Simulation summary

1. Mo2Se3Te in P3m1, biaxial ε∥ = -2%, (0001) plane: PBE+D3(BJ) calculated band gap 0.64 eV; vs experiment: Mo2Se3Te (alloy, P63/mmc): optical gap = 1.42 eV (1 layer, photoluminescence peak)
2. VNb2TaO10 in Amm2: HSE06 calculated band gap 3.21 eV
3. VNbO4 in Cmmm, no spin: HSE03 calculated band gap 0.00 eV
4. AlSc2YN4 in R3m: HSE06+D3(BJ) calculated band gap 1.22 eV
5. K2S in Fm-3m: HSE06 calculated band gap 3.50 eV
6. rock-salt scandium(III) nitride in Fm-3m, -2.25% biaxial strain in (001), no Poisson relaxation: HSE06 calculated band gap 0.78 eV; vs experiment: unstrained ScN (Fm-3m): band gap = 0.9 eV
7. FePt in P-6m2, at 8 GPa: PBEsol calculated band gap 0.00 eV; vs experiment: FePt (P4/mmm) at ambient pressure: band gap = 0 eV (metallic, no gap)
8. Pt4GeSi3 in Pm, biaxial ε∥ = +2.4%, (100) plane: PBE calculated band gap 0.00 eV
9. In3GaO6 in R3: r2SCAN+D3(BJ) calculated band gap 2.11 eV
10. zinc-blende ZnSe, biaxial ε∥ = +3.6%, (001) plane: GW (G₀W₀@PBEsol) calculated band gap 1.98 eV; vs experiment: unstrained ZnSe (zincblende, F-43m): band gap = 2.7 eV (298 K)
11. β-AlGaO3 in C2/m: PBEsol calculated band gap 2.93 eV; vs experiment: AlGaO3 (alloy, R-3c): band gap = 6.45 eV (film, XPS energy-loss onset)
12. cobalt monoaluminide in P6_3/mmc: PBEsol calculated band gap 0.00 eV; vs experiment: CoAl (Pm-3m): band gap = 0 eV (metallic, no gap)
13. InGaS2 in P63mc, on the lattice of InGaSe2: HSE06@PBE calculated band gap 1.16 eV
14. NiAs-type chromium(II) telluride, +1.5% shear deformation between [11-20] and [0001]: LDA calculated band gap 0.00 eV; vs experiment: unstrained CrTe (B8_1 (NiAs type), P63/mmc): band gap = 0 eV (metallic, no gap)
15. Zr4LiNaO8 in F-43m: AM05 calculated band gap 0.00 eV
16. Sn2TiS3Se3 in P3m1, biaxial ε∥ = +0.8%, (0001) plane: optB86b-vdW calculated band gap 0.21 eV
17. Pb4SSe2Te in C2/m, [010] axis strained by +2%, remaining dimensions unchanged: HSE06 calculated band gap 0.78 eV
18. yttrium(III) oxide in R-3c: HSE06 calculated band gap 6.09 eV; vs experiment: Y2O3 (Ia-3): band gap = 5.6 eV (approximate value)
19. HfTiS4 in P-3m1, +2.4% uniaxial strain along [0001]: PBE+D3(BJ) calculated band gap 0.25 eV
20. sodium iodide in Fm-3m, +2.4% biaxial strain in (001), no Poisson relaxation: GW (G₀W₀@LDA) calculated band gap 5.54 eV; vs experiment: unstrained NaI (Fm-3m): band gap = 5.9 eV
21. Cd2AsCl in P3m1: PBEsol+D3(BJ) (remark: doubtful: it relaxed to a cell whose proportions differ from the given one's by over 8%) calculated band gap 0.00 eV
22. w-indium mononitride: HSE06 calculated band gap 0.56 eV; vs experiment: band gap = 0.67 eV (direct)
23. AlB2N2P in P3m1: GW (G₀W₀@PBE) calculated band gap 1.85 eV
24. ZnCdMg2Te4 in P3m1: PBEsol calculated band gap 1.12 eV
25. AlWN2 in P-3m1: PBE calculated band gap 0.00 eV
26. neighborite (sodium magnesium trifluoride), +1.5% uniaxial deformation along [100]: PBE calculated band gap 6.99 eV
27. MoW3 in Ama2: LDA (VWN) calculated band gap 0.00 eV
28. WSiC2 in Cm, +0.5% uniaxial deformation along [100]: r²SCAN calculated band gap 0.00 eV
29. TiTaCN in P4/mmm, +1.8% shear deformation between [001] and [100]: PBEsol calculated band gap 0.00 eV
30. Sn2Ge5Si5 in P3m1: HSE06 calculated band gap 0.47 eV
31. RhRu in C2: r²SCAN calculated band gap 0.00 eV
32. ZrHfSe4 in Pc, biaxial ε∥ = -2%, (010) plane: HSE06@PBE calculated band gap 1.40 eV